Computed values

compound; space group; system; measured; functional; atomic volume [Å3/atom]
rock-salt zinc telluride; Fm-3m; -; ZnTe (F-43m): volume = 28.08 Å³/atom (diffraction); optB86b-vdW; 23.5
Mg2Si; Fm-3m; -0.75% biaxial strain in the (001) plane; unstrained Mg2Si (Fm-3m): volume = 21.34 Å³/atom (diffraction); LDA; 20.2
elemental lithium; Fm-3m; -; volume = 21.35 Å³/atom (diffraction); optB86b-vdW; 20.6
potassium lanthanum sulfide; R-3m; -; volume = 28.79 Å³/atom (300 K, diffraction); GGA-PBEsol; 28.2
Ga2BAs2Sb; I-4m2; -; -; MACE-MPA-0 (machine-learned potential); 21.6
L12 ScGa3; Pm-3m; -; volume = 17.17 Å³/atom (diffraction); PET-OMAD-S (machine-learned potential); 16.5
TiNbC; P3m1; -; -; r2SCAN+SOC; 13.5
NiAs-type IrSn; P63/mmc; -; volume = 19.05 Å³/atom (diffraction); PET-OMat-S (machine-learned potential); 19.9
CoCuAl2; Fm-3m; -; -; GGA-PBE; 12.4
CsCl-type RuGa; -; +2% biaxial strain in the (110) plane; unstrained RuGa (Pm-3m): volume = 13.64 Å³/atom (diffraction); PET-MAD-S 1.6 (machine-learned potential); 13.8
Cd2ZnS2Se; I-4m2; -; -; GGA-PBEsol; 23.8
KLaO2; R-3m; -; volume = 18.49 Å³/atom (diffraction); LAK; 18.9
rutile-type silicon(IV) oxide; -; -1% uniaxial strain along [110]; unstrained SiO2 (P42/mnm): volume = 7.75 Å³/atom (diffraction); PBEsol+D3(BJ); 7.7
CaC2-I; I4/mmm; -; CaC2 (P-1): volume = 16.32 Å³/atom (diffraction); r²SCAN; 16.0
AlB2-type zirconium boride; -; -; volume = 10.18 Å³/atom (diffraction); GGA-PBE; 10.3
wurtzite cadmium monosulfide; -; -; volume = 25.12 Å³/atom (diffraction); LDA; 23.8